Sc4Pt7Ga6 (space group Im-3m) by r²SCAN → theoretical bandgap 0.0 eV
Ba3(PO4)2 (space group R-3m) by r²SCAN → theoretical bandgap 5.9 eV
Ti3MnB4 (space group Pmmm) by r²SCAN → theoretical bandgap 0.0 eV
SrLa3MgGaO8 (space group Amm2) by HSE06 → theoretical bandgap 4.3 eV
Hf3SiO8 (space group I-42m) by evGW0 → theoretical bandgap 7.2 eV
Pu3Cu2Si3 (space group Cmcm) by r²SCAN → theoretical bandgap 0.0 eV
CrCl2F (space group C2/m) by HSE06 → theoretical bandgap 3.9 eV
In2BiSe (space group P-3m1) by HSE06 → theoretical bandgap 0.0 eV
Ti2TcCo (space group Fm-3m) by r²SCAN → theoretical bandgap 0.0 eV
Cd2ZnSe2S (space group Cmc2_1) by GW (G0W0 from HSE06) → theoretical bandgap 2.5 eV
Zn2SeS (space group P-4m2) by HSE06+D3 → theoretical bandgap 2.9 eV
HgZn2Se3 (space group Cc) by GW (G0W0 from HSE06) → theoretical bandgap 1.8 eV
xenotime YPO4 (space group I4_1/amd) by evGW0 → theoretical bandgap 9.6 eV [experiment: optical gap = 8.55 eV (powder, 7 K, exciton peak in VUV luminescence excitation spectrum)]
Sn2SeS (space group P2_1/m) by an optimally tuned hybrid with spin-orbit coupling → theoretical bandgap 0.9 eV
Mg3Rh2Cu (space group Cmmm) by r²SCAN → theoretical bandgap 0.0 eV
YP5 (space group P2_1/m) by HSE06 → theoretical bandgap 0.7 eV
thortveitite-type Mg2As2O7 (space group C2/m) by r²SCAN → theoretical bandgap 4.3 eV
Cu2In2Se3S (space group C2) by HSE06 → theoretical bandgap 0.9 eV [experiment: CuInSe1.5S0.5 (alloy, I-42d): band gap = 1.1 eV (film, 295 K, optical transmission)]
Al2SiTe (space group Pna2_1) by HSE06 → theoretical bandgap 1.6 eV
Hg3BeS4 (space group I-42m) by HSE06 → theoretical bandgap 1.4 eV
Y2NiGe (space group P2_1/m) by r²SCAN → theoretical bandgap 0.0 eV
HfV2O6 (space group Pbcn) by r²SCAN+U → theoretical bandgap 0.7 eV
BP4S3Br3 (space group P2_1/m) by DD-r²SCANH with spin-orbit coupling → theoretical bandgap 4.4 eV
Pb2TiO(SeO3)2ClF (space group P2_1) by HSE06 → theoretical bandgap 3.7 eV [experiment: band gap = 3.34 eV (monoclinic)]
triclinic Ca2P2O7·2H2O by HSE06 → theoretical bandgap 7.1 eV
Ca2Ru3B5 (space group C2) by r²SCAN → theoretical bandgap 0.0 eV
SrCuF4 (space group I4/mcm) by r²SCAN+U → theoretical bandgap 3.7 eV
NiGeO3 (space group R-3) by HSE06 → theoretical bandgap 4.7 eV
ScSbTe3 (space group R3m) by r²SCAN → theoretical bandgap 0.9 eV
MgBeTe2 (space group Pna2_1) by r²SCAN → theoretical bandgap 3.0 eV
Ti4ON3 (space group Pm-3m) by r²SCAN → theoretical bandgap 0.0 eV
Mn2Sn3O8 (space group P6_3mc) by HSE06 → theoretical bandgap 1.7 eV